Simulation summary

With PBEsol, we obtain for a (1 0 0) slab of GaAlO3 (Pmn2_1) (7.7 Å film) (remark: doubtful: the cells may differ in a second way, such as a distortion that only some of them made, so their differences needn't come from the stated change) a calculated Eg of 2.55 eV. Experimentally, GaAlO3 (alloy, R-3c) has a band gap of 6.45 eV (film, XPS energy-loss onset).
With PBEsol, we obtain for a (1 1 1) slab of fluorite-type titanium hydride (15.3 Å film) a work function φ of 4.25 eV.
Calculations on Ga incorporated on the Co sublattice (Ga_Co) in CoCl2 (cobalt chloride) (I-42d) (1 in 10) with MACE-MPA-0 (machine-learned potential) yield a substitution energy of -1.53 eV.
Calculations on a neutral Nb vacancy in NbMo2 (P-3m1) (27-atom cell) with PBEsol yield a mean density of states in a window of roughly ±0.4 eV centred on EF of 0.675 states/eV per atom.